First-principles data

- monoclinic Ba3Cr2ZrO9 [C2]: HSE sizes of the largest moments within atomic spheres (Cr) 1.68 μB
- monoclinic CaCu3(P2O7)2 [P21/c]: HSE sizes of the largest moments within atomic spheres (Cu) 0.81 μB
- triclinic BaFe2(PO4)2 [P1]: HSE sizes of the largest moments within atomic spheres (Fe) 3.48 μB [observed: BaFe2(PO4)2 (R-3): ordered moment 5 μB (for Fe, powder neutron diffraction)]
- orthorhombic RbFeCl3·2H2O [Pcca]: HSE sizes of the largest moments within atomic spheres (Fe) 3.48 μB [observed: RbFeCl3(H2O)2 (phase not stated): ordered moment 3.9 μB (for Fe, neutron diffraction)]
- tetragonal Ra2GdMoO6 [I4/mmm]: HSE sizes of the largest moments within atomic spheres (Gd) 6.86 μB, sizes of the largest moments within atomic spheres (Mo) 0.50 μB
- orthorhombic CaFe2(PO4)2(OH) [Pbam]: HSE sizes of the largest moments within atomic spheres (Fe) 4.03 μB
- monoclinic KCrF3: HSE sizes of the largest moments within atomic spheres (Cr) 3.12 μB [observed: ordered moment 3.34 μB (monoclinic perovskite (I112/m), for Cr, 10 K, neutron powder diffraction)]
- Bi3Cu2Sb3O14 [R-3m]: HSE sizes of the largest moments within atomic spheres (Cu) 0.80 μB
- tetragonal ScZrMoO6 [P42nm]: HSE sizes of the largest moments within atomic spheres (Mo) 0.53 μB
- monoclinic Cs3Y2ZrTe6 [C2/m]: HSE sizes of the largest moments within atomic spheres (Zr) 0.60 μB
- tetragonal Ca2CuO2Br2 [I4/mmm]: HSE sizes of the largest moments within atomic spheres (Cu) 0.67 μB
- rhombohedral Li8RhO6 [R-3]: HSE sizes of the largest moments within atomic spheres (Rh) 0.61 μB
- Rb3Fe2Cl8 [C2/m]: HSE sizes of the largest moments within atomic spheres (Fe) 3.75 μB
- monoclinic Ca3PuTi4O12 [Pm]: HSE sizes of the largest moments within atomic spheres (Pu) 4.42 μB, sizes of the largest moments within atomic spheres (Ti) 0.23 μB
- triclinic LiAg2PdCl6 [P1]: HSE sizes of the largest moments within atomic spheres (Pd) 0.57 μB, sizes of the largest moments within atomic spheres (Cl) 0.14 μB
- monoclinic NiFeV4O12 [C2]: HSE sizes of the largest moments within atomic spheres (Fe) 3.44 μB, sizes of the largest moments within atomic spheres (Ni) 1.72 μB
- NaTi4O8 [P-1]: HSE sizes of the largest moments within atomic spheres (Ti) 0.59 μB
- monoclinic Ag2NiPdO4 [P2/m]: HSE sizes of the largest moments within atomic spheres (Ni) 1.70 μB
- monoclinic Cs3RbV2Br9 [C2/m]: HSE sizes of the largest moments within atomic spheres (V) 2.49 μB
- KFeGaF6 [C2/c]: HSE sizes of the largest moments within atomic spheres (Fe) 3.51 μB
- triclinic AgMoF6 [P-1]: HSE sizes of the largest moments within atomic spheres (Mo) 0.53 μB
- monoclinic NaLiNi(PO4)F [P21/c]: HSE sizes of the largest moments within atomic spheres (Ni) 1.75 μB
- monoclinic Li2Cu2TeO6 [C2/m]: HSE sizes of the largest moments within atomic spheres (Cu) 0.73 μB, sizes of the largest moments within atomic spheres (O) 0.10 μB
- orthorhombic HoMnO3: HSE (remark: 4f moments left out) sizes of the largest moments within atomic spheres (Mn) 3.32 μB [observed: HoMnO3 (hexagonal, P63cm): ordered moment 3.5 μB (for Mn, 4.2 K)]